Computed values

## HfAg (space group No. 129), (001) surface, 6.5 Å film
r2SCAN meta-GGA results
calculated E_gap: 0.00 eV

## Sr2FeTaO6 (space group No. 14), (010) surface, 8.4 Å film
HSE06 hybrid DFT results
remark: not the ground state
calculated E_gap: 2.75 eV
experiment: Sr2FeTaO6 (alloy, Pnma): band gap 2.08 eV (nanostructure, diffuse reflectance)